DFT results

Task: estimate the r2SCAN meta-GGA result for the (1 0 1) face of Al3Ru2Zn (space group P4/mmm) (8.7 Å slab).
Answer: γ_surf 2.4 J/m^2

Task: estimate the DFT (PBEsol) result for a neutral selenium-on-tin antisite defect in a sheet of Pd5Se2Sn (supercell size: 32 atoms).
Answer: calculated E_LUMO − E_HOMO 0.000 eV

Q: What does PET-OMat-S (machine-learned potential) give for Zn substituting for Hg (site 3 of 3) in Hg3SSe2 (space group Cc) (1 in 18)?
A: The substitution energy is -1.0 eV.

Task: estimate the r2SCAN+SOC result for Cu2InS3 (space group Cm).
Answer: density of states within about 0.4 eV of the Fermi energy 0.499 states/eV per atom

Q: What does B3LYP give for oxygen-site selenium in ilmenite-type CaO3Sn (1/24 substitution)?
A: The calculated largest eigenvalue gap in the neighborhood of the Fermi level is 4.016 eV and the calculated E_LUMO − E_HOMO is 4.016 eV.
Experimentally, undoped CaO3Sn (R-3) has a band gap of 4.4 eV (powder, optical absorption).

Task: estimate the r2SCAN meta-GGA result for the (1 1 0) face of F6Fr2InNa (space group Fm-3m) (9.5 Å slab).
Answer: conduction band minimum below the vacuum level 2.3 eV

Task: estimate the SG4 result for indium-site tin (site 8 of 8) in GaIn4Mg2 (space group P1) (1/16 substitution).
Answer: density of states within about 0.4 eV of the Fermi energy 0.412 states/eV per atom

Task: estimate the DFT-LDA result for CrMnRu2 (space group C2/m).
Answer: density of states within about 0.4 eV of the Fermi energy 1.372 states/eV per atom, spin polarisation near the Fermi level 39.73 % and maximum spin magnetic moment on a single atom 2.779 μB

Q: What does HLE16 give for GeSe2SnTe2 (space group P1)?
A: The CBM effective mass is 0.43 m_e.

Q: What does r2SCAN meta-GGA give for LaLuO8W2 (space group C2)?
A: The LuWO4–LaWO4 mixing energy (C2/c endmembers as reference) is 11.98 meV/atom.

Q: What does BEEF-vdW give for Hg substituting for In (site 1 of 3) in In6GaSb7 (space group C2/m) (1 in 18)?
A: The density of states within about 0.4 eV of the Fermi energy is 0.583 states/eV per atom.

Task: estimate the HSE06 hybrid DFT result for a neutral zinc-on-tin antisite defect in BaSn2SrZn2 (space group P-3m1) (24-atom cell, μi = μi(pure element)) (remark: doubtful: it includes the strain energy of another functional's geometry).
Answer: formation energy E_f 1.6 eV

Task: estimate the DFT (PBEsol) result for a neutral gold-on-zirconium antisite defect in AuGaZr4 (space group P4/mcc) (supercell size: 24 atoms).
Answer: density of states within about 0.4 eV of the Fermi energy 1.020 states/eV per atom

Task: estimate the r2SCAN meta-GGA result for the (11-20) face of ordered InTe0.5Se0.5 (space group R-3m) (4.2 Å slab).
Answer: mean nearest-neighbour distance 2.794 Å, distance between the top and bottom atomic planes of the slab 2.944 Å and min. internuclear distance 2.734 Å

Q: What does r2SCAN meta-GGA give for BPSi2 (space group I-42d)?
A: The lattice constant a is 4.967 Å and the lattice constant c is 9.860 Å.

Task: estimate the DFT (PBEsol) result for AlRu2W (space group Fm-3m) (remark: without LO-TO splitting).
Answer: highest-frequency Γ mode without LO–TO splitting 315 1/cm